Calculated properties

PBEsol gives MnCdAsI (P3m1, no. 156) a calculated bandgap of 0.0 eV.

LDA predicts that Ga2NAs (P3m1) has a volume of 16 A^3/atom.

rev-vdW-DF2 predicts that a two-dimensional crystal of molybdenum disulfide (two monolayers stacked with a 180° twist, sulfur above molybdenum) has an ionization energy of 5.6 eV.

PBE+D3(BJ) predicts that a two-dimensional crystal of GeScSbSe₄ (two monolayers stacked with a 180° twist, selenium above antimony) has a lattice parameter a of 3.864 angstrom, a mean NN distance of 2.673 angstrom, a thickness between the outermost atoms of 22.74 angstrom and a centre-to-centre interlayer spacing of 12.84 angstrom.

PBE+D3(BJ) gives a sheet of Bi2Se3 (two layers, parallel, Se over Se) an electron affinity of 5.0 eV.

PBEsol gives Hf₃ZrC₂N₂ (Pm, no. 6) an average DOS within approximately ±0.4 eV of the Fermi level of 0.234 states/eV per atom.

MACE-MPA-0 (machine-learned potential) gives KNaH₂O₂ (Pm, no. 6) a GH of 6.83 GPa, a Young's modulus (Voigt–Reuss–Hill average) of 16.97 GPa and a Γ-point frequency of the computational cell's topmost phonon branch of 3715 1/cm.

LDA gives ZrSnSe₂S₂ (P3m1, no. 156) (superlattice, 2/2 stacking) an electron effective mass of 0.45 m₀.

PBE+D3(BJ) gives a two-dimensional crystal of VAsBr (two monolayers stacked with a 180° twist, arsenic above vanadium) a net spin moment of 0.2 μB per atom.

PBE predicts that Cu₃RhN (Pm3̄m, no. 221) has a net spin moment of 0.1 μB per atom.

r²SCAN+D4 gives GaAlBi2 (P3m1) an average DOS within approximately ±0.4 eV of the Fermi level of 0.046 states/eV per atom.

rSCAN gives a two-dimensional crystal of tantalum disulfide (180°-twisted bilayer, S-on-S stacking) a calculated bandgap of 0.0 eV.

PBEsol gives Mn₂Fe₂Pt₂CoNi (Pc, no. 7) (superlattice, 2/2 stacking) (remark: doubtful: the average over energy may be far from the value at the Fermi level itself, and can even change the other way) an average DOS within approximately ±0.4 eV of the Fermi level of 1.152 states/eV per atom.

LDA predicts that a two-dimensional crystal of ordered InSe₀.₅S₀.₅ (2L, θ = 180°, Se-over-hollow registry) (remark: doubtful) has an ionization energy of 6.2 eV.

SevenNet-0 (machine-learned potential) gives bismuth scandate (R3c, no. 161) a volume of 14 A^3/atom. In the lab, BiScO3 (C2) shows a volume of 13.73 Å³/atom (diffraction).

LDA predicts that a two-dimensional crystal of GST124 (two stacked monolayers, same orientation, tellurium above deeper-lying tellurium) has a calculated bandgap of 0.0 eV.